Computed values

According to vdW-DF-cx, wurtzite CdS (P63mc) (-1% biaxial strain in the (10-10) plane) (remark: without LO-TO splitting) has a highest Γ-point phonon frequency of 299 cm^-1. Experimentally, CdS (F-43m) has a highest zone-centre phonon of 246 cm⁻¹ (film, 4.1 nm, 100 K, in situ resonant Raman).
According to PBEsol, yttrium orthotantalate (P2₁) (remark: without LO-TO splitting) has a highest Γ-point phonon frequency of 782 cm^-1. As measured, YTaO4 (M fergusonite (monoclinic)) has a highest zone-centre phonon of 825 cm⁻¹ (Raman-active modes only, Raman spectroscopy).